At the r²SCAN level, Ba2SiSe3S in No. 4 shows an E_form of -1.8 eV/atom.
At the HSE06 level, Ge5S6 in No. 12 (remark: doubtful: it includes the strain energy of another functional's geometry) shows an E_form of -0.1 eV/atom.
According to r²SCAN+D3(BJ)-ATM, RuGa2 intermetallic in No. 70 has an E_form of -0.5 eV/atom. In the lab, it shows a formation enthalpy of -123 kJ/mol (powder, high-temperature direct synthesis calorimetry).
At the vdW-DF2 level, Sc3Cu intermetallic in No. 71 (remark: doubtful: it includes the strain energy of another functional's geometry) shows an E_form of -0.1 eV/atom.
According to WC, Nb3Si2 (niobium silicide) in No. 127 (remark: doubtful: it includes the strain energy of another functional's geometry) has an E_form of -0.7 eV/atom.
According to HSE06, Sc5Al3Ir4Co2Ni2 in No. 6 (remark: doubtful: it includes the strain energy of another functional's geometry) has an E_form of -0.9 eV/atom.
According to r²SCAN+D3(BJ), W2ReS4Se2 in No. 8 has an E_form of -0.7 eV/atom.
At the HSE06 level, K2GeF6 in Fm-3m shows an E_form of -2.9 eV/atom. Experimentally, K2GeF6 (P-3m1) has a formation enthalpy of -2603 kJ/mol, or -2.998 eV/atom (298 K).
According to GGA-PBEsol, In2AsSb in C2/m has an E_form of 0.0 eV/atom.
At the GGA-PBEsol level, LaGd2Al3F18 (lanthanum gadolinium aluminum fluoride) in No. 71 shows an E_form of -3.8 eV/atom.
At the r²SCAN+SOC level, Mo2WPt6Cu3 intermetallic in No. 65 (remark: doubtful: it includes the strain energy of another functional's geometry) shows an E_form of -0.3 eV/atom.
At the GGA-PBEsol level, Cu2NiO3 (copper nickel oxide) in No. 59 (remark: not the ground state; doubtful) shows an E_form of -0.6 eV/atom.
According to BEEF-vdW, Ba3Zn2Sn4 in C2/m (remark: doubtful: it includes the strain energy of another functional's geometry) has an E_form of -0.5 eV/atom.
According to r²SCAN, Co4Al13 intermetallic in No. 58 has an E_form of -0.4 eV/atom.
At the r²SCAN+rVV10 level, Ge3Te4 in No. 166 shows an E_form of 0.0 eV/atom.
At the GGA-PBEsol level, BaCa3Mg4Bi8 intermetallic in No. 107 shows an E_form of -0.6 eV/atom.
According to LDA, IrCo4Al5 intermetallic in No. 65 (remark: doubtful: it includes the strain energy of another functional's geometry) has an E_form of -0.7 eV/atom.
According to GGA-PBEsol, BaS2 in C2/c has an E_form of -1.5 eV/atom.
According to HSE06, In6AlGa3P2As8 in No. 5 has an E_form of -0.4 eV/atom.
According to GGA-PBEsol, Hf4NbN5 (hafnium niobium nitride) in No. 87 has an E_form of -1.7 eV/atom.
According to TM, MgZnPb6S6Se2 in No. 44 (remark: doubtful: it includes the strain energy of another functional's geometry) has an E_form of -0.6 eV/atom.
According to GGA-PBEsol, SrPtAs (strontium platinum arsenide) in No. 109 has an E_form of -1.0 eV/atom.
At the GGA-PBEsol level, CsLaTe2 (cesium lanthanum telluride) in No. 160 shows an E_form of -1.5 eV/atom.
According to GGA-PBEsol, ZrIrGa2 intermetallic in No. 63 has an E_form of -0.7 eV/atom.
At the r²SCAN+D4 level, Sr3In2P4 (strontium indium phosphide) in No. 58 shows an E_form of -1.0 eV/atom.
According to PET-OMat-S (machine-learned potential), PbSn5Te6 (lead tin telluride) in No. 12 has an E_form of -0.3 eV/atom.
At the r²SCAN+rVV10 level, PbCdSnS3 (lead cadmium tin sulfide) in No. 156 shows an E_form of -0.7 eV/atom.
According to MACE-MPA-0 (machine-learned potential), Os2PO5 in No. 141 has an E_form of -1.1 eV/atom.
At the BEEF-vdW level, Mo4Ni3 intermetallic in No. 191 shows an E_form of 0.0 eV/atom.
According to PET-OMat-S+D3(BJ) (machine-learned potential), wurtzite manganese selenide (remark: not the ground state) has an E_form of -0.4 eV/atom. In experiments on MnSe (α, Fm-3m), the formation enthalpy is -174.2 kJ/mol (298.15 K, weighted average of high-temperature measurements, vapour pressure and emf).
According to WC, wurtzite CdSe in P63mc (remark: doubtful: it includes the strain energy of another functional's geometry) has an E_form of -0.6 eV/atom. As measured, it has a formation enthalpy of -32.6 kcal/mol (300 K).
According to r²SCAN+D3(BJ)-ATM, Sr2Ba3CaN2Sb2 in No. 69 has an E_form of -1.1 eV/atom.